Computed values

PBE+U predicts that monoclinic CdCo7O8 in Cm, no. 8 has a unit cell dimension a of 11.46 Å, a lattice parameter b of 6.641 Å, a unit-cell edge length c of 5.336 Å and a ∠(a, c) of the conventional cell of 90.00 °.
PET-OMAD-S (machine-learned potential) gives Ti3VWC5 in R3m an enthalpy of formation of -0.67 eV per atom.
PBEsol gives B20 cobalt monosilicide a VRH shear modulus G of 127.8 GPa, a polycrystalline Young's modulus (Hill) of 325.9 GPa, a stiffness matrix element C11 of 405.5 GPa, a stiffness matrix element C12 of 158.9 GPa, a stiffness matrix element C44 of 131.0 GPa and a Hill-averaged Poisson ratio of 0.275. Experiment gives CoSi (P213) a C11 of 345.3 GPa (single crystal, 300 K), a C12 of 131.3 GPa (single crystal, 300 K) and a C44 of 115.9 GPa (single crystal, 300 K).
PBE gives rhombohedral BFO in R3c, no. 161 (-2.25% biaxial strain in the (0001) plane) a largest local magnetic moment (spin contribution) of 3.674 Bohr magnetons, an energy difference ΔE with respect to the unstrained lattice of 12.13 meV/atom and a half-trace of the in-plane stress tensor (compression negative) of -6.657 GPa. Experimentally, BiFeO3 (R3c) has an ordered moment of 3.9 μB (for Fe, give or take 0.2, including the spin that spreads onto neighbouring oxygen, at 5 K, by inelastic neutron scattering, on a single crystal).
PBE predicts that In2GaAlO4 in P-31m has a ρ of 6.395 g/cc, a mean nearest-neighbour (NN) spacing of 2.046 Å, a unit cell dimension a of 5.171 Å and a unit-cell edge length c of 13.13 Å.
PBE predicts that rhombohedral HgPSe2 in R-3m, no. 166 (at 1.5 GPa) has a volume strain εV of -2.460 %.
PBEsol gives hexagonal AuCo2Sn in P-6m2, no. 187 a V/N of 16.3 Å3/atom.
PBE predicts that tetragonal CsLaNb2O7 in P4/mmm, no. 123 has a V/N of 16.1 Å3/atom. As measured, it has a volume of 15.49 Å³/atom (296 K, diffraction).
PBE gives a freestanding sheet of ordered W0.5Mo0.5S2 (remark: doubtful: the gap is so narrow that the bands may be crossed or inverted) a theoretical direct band gap of 0.049 eV.
MACE-MPA-0 (machine-learned potential) predicts that trigonal GePb2C3 in P3m1, no. 156 (remark: doubtful: it includes the strain energy of another functional's geometry) has an enthalpy of formation of 0.95 eV per atom.
r²SCAN+rVV10 predicts that CuPt-ordered In2PAs in R3m has a theoretical E_gap of 0.54 eV.
PBE+D3 predicts that elpasolite cesium lithium lanthanum chloride (remark: doubtful: it includes the strain energy of another functional's geometry) has an enthalpy of formation of -2.34 eV per atom.
PBE+U gives monoclinic K2Ti7V2O19 in C2/m, no. 12 a net spin moment of 0.07 μ_B/atom.
LDA predicts that rhombohedral ordered CdS0.5Se0.5 in R-3m, no. 166 (remark: doubtful) has an electronic density of states near the Fermi level (within about 0.2 eV) of 0.151 states/eV per atom.
PBEsol predicts that tetragonal ordered InP0.125As0.875 in I-42m, no. 121 (-0.75% biaxial strain in the (110) plane) has an out-of-plane strain normal to (110) of 0.583 %.
HSE06 gives olivine-type beryllium aluminum oxide a theoretical E_gap of 7.96 eV. As measured, it has a band gap of 9.0 eV (single crystal, 300 K, estimate from VUV reflection and luminescence excitation spectra).
LDA predicts that orthorhombic ordered NiIn0.5Al1.5 in Fmm2, no. 42 (remark: doubtful: it includes the strain energy of another functional's geometry) has an enthalpy of formation of -0.35 eV per atom.
PBEsol gives trigonal lanthanum lutetium oxide (LaLuO3) in P3m1, no. 156 (+1.5% biaxial strain in the (0001) plane) a wavenumber of the lowest-lying optical phonon at the Brillouin zone centre (negative if imaginary) of 99.27 cm⁻¹ and a relative permittivity εr (electronic contribution, averaged over directions) of 4.615.
PET-OMat-S (machine-learned potential) gives CuAu-ordered GaSb0.5As0.5 (-1.6% biaxial strain in the (100) plane) a V/N of 26.3 Å3/atom.
BLYP gives rutile-type silicon dioxide a V/N of 8.2 Å3/atom. Experiment gives SiO2 (P42/mnm) a volume of 7.77 Å³/atom (diffraction).
PET-OMat-S (machine-learned potential) gives monoclinic Pt3NiGe2Si2 in Pm, no. 6 (+1.2% uniaxial strain along [001]) a V/N of 15.4 Å3/atom.
mBJ predicts that LiNbO3-type manganese(II) titanate (+3% biaxial strain in the (0001) plane) has a largest local magnetic moment (spin contribution) of 4.485 Bohr magnetons. In the lab, unstrained MnTiO3 (R3c) shows an ordered moment of 3.9 μB (for Mn, at 2 K, by neutron diffraction).
PBEsol gives monoclinic InGa5P3As3 in Pm, no. 6 (+2% uniaxial strain along [001]) a unit cell dimension a of 5.552 Å, a lattice parameter b of 3.963 Å, a unit-cell edge length c of 12.20 Å, a ρ of 4.832 g/cc, a mean nearest-neighbour (NN) spacing of 2.408 Å and a minimum first-shell coordination distance d_min of Ga of 2.367 Å.
PET-MAD-S 1.6 (machine-learned potential) gives rhombohedral ordered MoGe0.75Sn0.25 in R3m, no. 160 (remark: without LO-TO splitting) a top zone-centre optical mode of 306 cm⁻¹.